Computed values

At the r²SCAN+SOC level, double perovskite CaBa2TeO6 (P = 12 GPa) shows a V/N of 14 Å^3/atom. At the revPBE+D3(BJ) level, ordered Si2.5Ge0.5N4 (Cc, monoclinic) (uniaxial [100] strain of -0.8%) shows a harmonic mean of the directional hole effective masses of 1.484 m0. At the DFT (PBE) level, LuGa2AlO6 (Cm) shows a ρ of 6.158 g/cm3, an average distance from each atom to its closest neighbor of 1.875 angstrom, a cell length b of 3.168 angstrom, a c of 5.974 angstrom, a conventional unit-cell parameter β of 102.7 degrees and an average of the 6 shortest interatomic distances from the Lu site of 2.190 angstrom. According to MACE-MPA-0 (machine-learned potential), Ge2ZrTiO6 (Amm2, orthorhombic) has a formation energy from the elements of -2.3 eV/atom. According to revPBE, Sc2Zn2O5 (P63/mmc, hexagonal) (remark: doubtful) has an effective mass of electrons of 0.35 m0. According to DFT (PBEsol), ZnS (P3m1, trigonal) has a V/N of 19 Å^3/atom. Experiment gives ZnS (16-layer polytype, P63mc) a volume of 19.78 Å³/atom (diffraction). At the DFT (PBEsol) level, MoNbO5 (Amm2, orthorhombic) (ε_biax = +2.4% in the (001) plane) shows a near-Fermi-level density of states (DOS, window half-width ≈ 0.2 eV) of 0.322 states/eV per atom, a spin polarization around the Fermi energy of 40.22 %, a largest atomic spin magnetic moment of 0.295 Bohr magnetons and a mean biaxial stress (tension positive) of 9.996 GPa. According to r2SCAN meta-GGA, 4H-GeC (ε_biax = +1% in the (0001) plane) has a lowest optical-branch frequency at the BZ center (negative for an imaginary mode) of 123.4 1/cm. At the PW91 level, VTiW2O8 (Pmmm, orthorhombic) (ε_biax = +1.5% in the (001) plane) (remark: doubtful) shows a near-Fermi-level density of states (DOS, window half-width ≈ 0.4 eV) of 0.646 states/eV per atom. According to PW91, ordered ZnSe0.5Te0.5 (P-4m2, tetragonal) has a calculated smallest direct gap of 0.984 eV. Experimentally, ZnSe0.5Te0.5 (alloy, F-43m) has a band gap of 2.3 eV. According to MACE-MPA-0 (machine-learned potential), ReWSr2O6 (Fm-3m, cubic) has a G_VRH of 55.44 GPa, a Young's modulus (Voigt–Reuss–Hill average) of 148.1 GPa, a single-crystal elastic constant C11 of 258.0 GPa, a single-crystal elastic constant C12 of 96.28 GPa, a single-crystal elastic constant C44 of 42.88 GPa and a Poisson's ratio (Voigt–Reuss–Hill average) of 0.336. According to PET-OMat-S (machine-learned potential), HMnO2 (P21/c) (+3% uniaxial strain along [100]) has a V/N of 9 Å^3/atom. In the lab, unstrained HMnO2 (Pnma) shows a volume of 8.72 Å³/atom (diffraction). At the PBE+D4 level, 2H-GaSb (remark: without LO-TO splitting) shows a highest optical phonon frequency at Γ of 225 1/cm. Experimentally, GaSb (zinc blende, F-43m) has a highest zone-centre phonon of 225.6 cm⁻¹ (Raman scattering). According to WC+SOC, antifluorite PbMg2 (uniaxial [001] strain of +3%) has a near-Fermi-level density of states (DOS, window half-width ≈ 0.2 eV) of 0.151 states/eV per atom and an avg. Fermi velocity v_F of 5.199 10⁵ m/s. According to PET-OMat-S+D3(BJ) (machine-learned potential), AlGaIn3Sb5 (Cm, monoclinic) (ε_biax = +3% in the (100) plane) has an E(ε) − E(0) of 14.89 meV/atom and a mean biaxial stress (tension positive) of 2.337 GPa. At the DFT (PBE) level, SiGe5Sb8 (Pm) shows a V/N of 32 Å^3/atom. At the DFT (PBE) level, WNb3O8 (P2/m, monoclinic) shows a cell parameter a of 4.983 angstrom, a cell length b of 2.849 angstrom, a c of 9.978 angstrom, a ρ of 6.923 g/cm3, an average distance from each atom to its closest neighbor of 2.010 angstrom and a conventional unit-cell parameter β of 90.25 degrees. According to TPSS, BaSrF2Cl2 (Imma) (+1.5% uniaxial strain along [001]) has a calculated smallest direct gap of 5.907 eV. According to r2SCAN meta-GGA, ReMoS2Te2 (Imm2, orthorhombic) (ε_biax = -1% in the (010) plane) has a cell parameter a of 6.945 angstrom, a cell length b of 7.413 angstrom, a c of 10.22 angstrom, a ρ of 7.591 g/cm3, an average distance from each atom to its closest neighbor of 2.488 angstrom and a distance from rhenium to the closest atom in its first coordination shell of 2.342 angstrom. According to SevenNet-l3i5 (machine-learned potential), LiBiO3 (R-3c) has a lowest optical-branch frequency at the BZ center (negative for an imaginary mode) of -151.7 1/cm. According to HSE06@PBE, SnZrPb2O6 (P4mm, tetragonal) has a calculated E_gap of 3.5 eV. At the DFT (PBEsol) level, WVN2 (R-3m, rhombohedral) (P = 20 GPa) (remark: doubtful) shows a V/N of 9 Å^3/atom. At the DFT-LDA level, MnCdTe2 (P-3m1, trigonal) shows a net magnetization of 1.1 μB/atom. At the PW91 level, GeSi2 (C2/m, monoclinic) (ε_biax = -1.5% in the (001) plane) shows a calculated E_gap of 0.5 eV. At the revPBE level, TaNbCN (P4/mmm) (+1.2% biaxial strain in the (100) plane) shows a near-Fermi-level density of states (DOS, window half-width ≈ 0.2 eV) of 0.402 states/eV per atom and an avg. Fermi velocity v_F of 8.339 10⁵ m/s. At the DFT (PBE) level, ordered CrP0.5As0.5 (Pmn21, orthorhombic) (uniaxial [010] strain of +3%) shows a spin polarization around the Fermi energy of 38.15 %, a largest atomic spin magnetic moment of 1.008 Bohr magnetons and a tension-positive uniaxial stress of 4.906 GPa. At the HSE06@PBE level, RbCs3ClI3 (R-3m, rhombohedral) (ε_biax = +1% in the (10-10) plane) shows a calculated smallest direct gap of 4.681 eV. At the DFT (PBE) level, Sn2Zn2P3As (C2, monoclinic) shows a calculated E_gap of 0.4 eV. At the SevenNet-0 (machine-learned potential) level, InAsO4 (Cmcm, orthorhombic) shows a B_0 of 67 GPa. According to DFT (PBEsol), MnSe (P63/mmc) (at 16 GPa) (remark: not the ground state) has a near-Fermi-level density of states (DOS, window half-width ≈ 0.2 eV) of 0.617 states/eV per atom, an avg. Fermi velocity v_F of 3.733 10⁵ m/s, a spin polarization around the Fermi energy of -24.15 % and a largest atomic spin magnetic moment of 1.916 Bohr magnetons. According to rev-vdW-DF2, CuGeSb2Te5 (P3m1) (-1.5% uniaxial strain along [1-100], other dimensions held) has an average distance from each atom to its closest neighbor of 2.893 angstrom, a distance from germanium to the closest atom in its first coordination shell of 2.927 angstrom and a maximum first-shell Ge–neighbour separation r_max of 2.978 angstrom. According to PET-MAD-S 1.6 (machine-learned potential), V2CSi (R-3m) has a V/N of 11 Å^3/atom.